Simulation summary

PBEsol run on InAl₂Sb₃ (P3m1, #156) finished: unit-cell parameter a = 4.443 Å, c-axis lattice parameter = 10.88 Å, ρ_calc = 4.765 g/cc, mean NN distance = 2.691 Å
PBE run on PbTiO3 (R3m) finished: unit-cell parameter a = 5.641 Å, c-axis lattice parameter = 7.047 Å, ρ_calc = 7.773 g/cc, mean NN distance = 1.993 Å, minimum pair distance r_min around Pb sites = 2.494 Å [measured: PbTiO3 (P4mm): density = 7.94 g/cm³]
PBE run on Rb₂PdC₂ (P3̄m1, #164), (0001) biaxial strain, ε = +0.75% finished: unit-cell parameter a = 5.497 Å, c-axis lattice parameter = 5.293 Å, ρ_calc = 3.613 g/cc, mean NN distance = 2.199 Å, shortest bond length from C to its first coordination sphere = 1.274 Å, distance from carbon to the furthest atom in its first coordination sphere = 1.274 Å [measured: unstrained Rb2PdC2 (P-3m1): a = 5.357, c = 5.289 Å (298 K, neutron powder diffraction)]
r2SCAN run on TiSiO₄ (C2, #5), ε_[001] = +3%, uniaxial finished: unit-cell parameter a = 9.118 Å, lattice parameter b = 5.262 Å, c-axis lattice parameter = 9.326 Å, ρ_calc = 2.077 g/cc, mean NN distance = 1.692 Å, shortest bond length from Si to its first coordination sphere = 1.610 Å
PBE run on PtPdNi₂Si₄ (Pm, #6) finished: unit-cell parameter a = 5.387 Å, lattice parameter b = 3.457 Å, c-axis lattice parameter = 5.910 Å, ρ_calc = 8.014 g/cc, mean NN distance = 2.350 Å, angle β between the conventional lattice vectors a and c = 90.41 °
r2SCAN run on Au₃Ag₂Sn (C2/m, #12), (001) biaxial strain, ε = -1% finished: unit-cell parameter a = 8.909 Å, lattice parameter b = 4.898 Å, c-axis lattice parameter = 5.790 Å, ρ_calc = 13.97 g/cc, mean NN distance = 2.851 Å, shortest bond length from Ag to its first coordination sphere = 2.846 Å
PBEsol run on Si6C5Ge (Cm), +0.8% uniaxial strain along [001] finished: unit-cell parameter a = 14.14 Å, lattice parameter b = 3.118 Å, c-axis lattice parameter = 6.542 Å, ρ_calc = 3.564 g/cc, mean NN distance = 1.927 Å, shortest bond length from C to its first coordination sphere = 1.883 Å
PBE run on B20 RuGe finished: unit-cell parameter a = 4.889 Å, ρ_calc = 9.870 g/cc, mean NN distance = 2.466 Å, minimum pair distance r_min around Ru sites = 2.466 Å [measured: a = 4.846 Å (FeSi type, x-ray diffraction)]
PBEsol run on Pb₂SnTiO₆ (P4/mmm, #123) finished: unit-cell parameter a = 4.010 Å, c-axis lattice parameter = 7.967 Å, ρ_calc = 8.774 g/cc, mean NN distance = 2.131 Å, shortest bond length from Pb to its first coordination sphere = 2.769 Å, distance from lead to the furthest atom in its first coordination sphere = 2.884 Å
PBE run on cubic Laves phase NbCr₂, (111) biaxial strain, ε = -2% finished: unit-cell parameter a = 6.900 Å, ρ_calc = 7.972 g/cc, mean NN distance = 2.556 Å, shortest bond length from Nb to its first coordination sphere = 2.824 Å, distance from niobium to the furthest atom in its first coordination sphere = 3.067 Å, lattice strain perpendicular to the (111) planes = 2.166 % [measured: unstrained NbCr2 (C15, Fd-3m): density = 7.7 g/cm³ (298 K); unstrained NbCr2 (Fd-3m): a = 6.99 Å]
r2SCAN run on NbRuO4 (Cmmm), -0.5% biaxial strain in the (010) plane finished: unit-cell parameter a = 6.476 Å, lattice parameter b = 6.621 Å, c-axis lattice parameter = 3.110 Å, ρ_calc = 6.424 g/cc, mean NN distance = 1.993 Å, shortest bond length from O to its first coordination sphere = 1.976 Å
PBEsol run on Pb4SSe2Te (Pmmm) finished: unit-cell parameter a = 4.322 Å, lattice parameter b = 6.178 Å, c-axis lattice parameter = 8.670 Å, ρ_calc = 8.222 g/cc, mean NN distance = 3.016 Å
PBEsol run on GeSi15 (Amm2), -0.8% biaxial strain in the (010) plane finished: unit-cell parameter a = 3.831 Å, lattice parameter b = 7.755 Å, c-axis lattice parameter = 21.60 Å, ρ_calc = 2.556 g/cc, mean NN distance = 2.347 Å, shortest bond length from Si to its first coordination sphere = 2.343 Å
r2SCAN run on Ti₆AlSiC₄ (P6̄m2, #187), (0001) biaxial strain, ε = +1% finished: unit-cell parameter a = 3.099 Å, c-axis lattice parameter = 18.05 Å, ρ_calc = 4.317 g/cc, mean NN distance = 2.225 Å, shortest bond length from Si to its first coordination sphere = 2.704 Å, distance from silicon to the furthest atom in its first coordination sphere = 2.704 Å [measured: unstrained Ti3Si0.5Al0.5C2 (alloy, P63/mmc): density = 4.35 g/cm³ (polycrystal, 298 K)]
PBE run on In₃GaAs₄ (Cm, #8) finished: unit-cell parameter a = 15.93 Å, lattice parameter b = 4.288 Å, c-axis lattice parameter = 7.428 Å, ρ_calc = 5.275 g/cc, mean NN distance = 2.587 Å, angle β between the conventional lattice vectors a and c = 117.7 °
PBE+D3(BJ) run on W4SSe7 (Pm) finished: unit-cell parameter a = 5.652 Å, lattice parameter b = 3.264 Å, c-axis lattice parameter = 12.73 Å, ρ_calc = 9.335 g/cc, mean NN distance = 2.503 Å, angle β between the conventional lattice vectors a and c = 90.01 °
r2SCAN run on SnGe₅N₈ (R3̄m, #166) finished: unit-cell parameter a = 5.903 Å, c-axis lattice parameter = 14.60 Å, ρ_calc = 6.716 g/cc, mean NN distance = 1.943 Å, shortest bond length from Ge to its first coordination sphere = 1.892 Å, distance from germanium to the furthest atom in its first coordination sphere = 2.036 Å
PBEsol run on TiO₂ (P3₁21, #152), (0001) biaxial strain, ε = -2% finished: unit-cell parameter a = 5.598 Å, c-axis lattice parameter = 6.173 Å, ρ_calc = 2.375 g/cc, mean NN distance = 1.808 Å, shortest bond length from O to its first coordination sphere = 1.808 Å, distance from oxygen to the furthest atom in its first coordination sphere = 1.809 Å [measured: unstrained TiO2 (tetragonal): density = 4.24 g/cm³ (X-ray)]
PBE run on cubic ZnTe finished: unit-cell parameter a = 6.179 Å, ρ_calc = 5.433 g/cc, mean NN distance = 2.676 Å, shortest bond length from Te to its first coordination sphere = 2.676 Å, distance from tellurium to the furthest atom in its first coordination sphere = 2.676 Å [measured: a = 6.1 Å (cubic), density = 5.636 g/cm³ (cubic, single crystal, 298 K)]
PBEsol run on Ta₂TiVC₄ (P2/m, #10), (010) biaxial strain, ε = -1% finished: unit-cell parameter a = 5.237 Å, lattice parameter b = 3.093 Å, c-axis lattice parameter = 5.279 Å, ρ_calc = 10.49 g/cc, mean NN distance = 2.135 Å, shortest bond length from Ta to its first coordination sphere = 2.169 Å
PBE run on Hf2Ti2NbN5 (R3m), -0.5% biaxial strain in the (0001) plane finished: unit-cell parameter a = 3.100 Å, c-axis lattice parameter = 38.31 Å, ρ_calc = 9.620 g/cc, mean NN distance = 2.186 Å, shortest bond length from Hf to its first coordination sphere = 2.208 Å, distance from hafnium to the furthest atom in its first coordination sphere = 2.247 Å
PBE run on CrFeGa₂ (P4/mmm, #123), ε_[110] = +2.4%, uniaxial finished: unit-cell parameter a = 3.021 Å, c-axis lattice parameter = 5.934 Å, ρ_calc = 7.586 g/cc, mean NN distance = 2.548 Å, shortest bond length from Cr to its first coordination sphere = 2.657 Å, distance from chromium to the furthest atom in its first coordination sphere = 3.021 Å
PBE+D3(BJ) run on Au₂BrI (Amm2, #38), (010) biaxial strain, ε = +2% finished: unit-cell parameter a = 3.880 Å, lattice parameter b = 6.950 Å, c-axis lattice parameter = 8.589 Å, ρ_calc = 8.614 g/cc, mean NN distance = 2.636 Å, shortest bond length from I to its first coordination sphere = 2.693 Å
PBE run on Pr₃Co₃Ga (Cmcm, #63) finished: unit-cell parameter a = 4.253 Å, lattice parameter b = 10.35 Å, c-axis lattice parameter = 13.26 Å